DFT results

PBE+D3(BJ) predicts that 1T-HfS2 (space group P-3m1) (+3.38% shear strain between [1-100] and [11-20]) (remark: without LO-TO splitting) has a maximum zone-center phonon frequency (no LO-TO splitting) of 334 cm⁻¹. In the lab, unstrained HfS2 (P-3m1) shows a highest zone-centre phonon of 336 cm⁻¹ (single crystal, Raman scattering).
CHGNet 0.3.0 (machine-learned potential) gives a 2D form of diantimony tritelluride (Sb2Te3) (biaxial in-plane strain ε = -3%) (remark: without LO-TO splitting) a maximum zone-center phonon frequency (no LO-TO splitting) of 122 cm⁻¹.
MACE-MPA-0 (machine-learned potential) predicts that rhombohedral Al2RuFeO6 (space group #146) (remark: without LO-TO splitting) has a maximum zone-center phonon frequency (no LO-TO splitting) of 600 cm⁻¹.
PET-MAD-S 1.6 (machine-learned potential) predicts that WC-type niobium(III) nitride (-1% (0001) biaxial strain) (remark: without LO-TO splitting) has a maximum zone-center phonon frequency (no LO-TO splitting) of 525 cm⁻¹.
PBE+D3(BJ)-ATM predicts that tetragonal ordered Sc0.5In0.5N (space group #123) (uniaxial strain ε = +2% along [001]) (remark: without LO-TO splitting) has a maximum zone-center phonon frequency (no LO-TO splitting) of 476 cm⁻¹.
PBE+SOC gives B2 MgAg (space group Pm-3m) (remark: without LO-TO splitting) a maximum zone-center phonon frequency (no LO-TO splitting) of 213 cm⁻¹.
PBEsol gives hexagonal ordered NiP0.5As0.5 (space group #187) (+2% (0001) biaxial strain) (remark: without LO-TO splitting) a maximum zone-center phonon frequency (no LO-TO splitting) of 331 cm⁻¹.
PBE gives V4CN3 (space group Cmmm) (remark: without LO-TO splitting) a maximum zone-center phonon frequency (no LO-TO splitting) of 713 cm⁻¹.
PET-OMAD-S (machine-learned potential) predicts that tetragonal ordered In0.75Ga0.25Sb0.5As0.5 (space group #115) (remark: without LO-TO splitting) has a maximum zone-center phonon frequency (no LO-TO splitting) of 227 cm⁻¹.
SevenNet-l3i5 (machine-learned potential) gives monoclinic Fe2MnNi (space group #10) (remark: without LO-TO splitting) a maximum zone-center phonon frequency (no LO-TO splitting) of 336 cm⁻¹.
PBEsol gives ScGaAl2N4 (space group P-42m) (remark: without LO-TO splitting) a maximum zone-center phonon frequency (no LO-TO splitting) of 699 cm⁻¹.
MACE-MPA-0 (machine-learned potential) gives tetragonal YBiO2Te (space group #107) (remark: without LO-TO splitting) a maximum zone-center phonon frequency (no LO-TO splitting) of 423 cm⁻¹.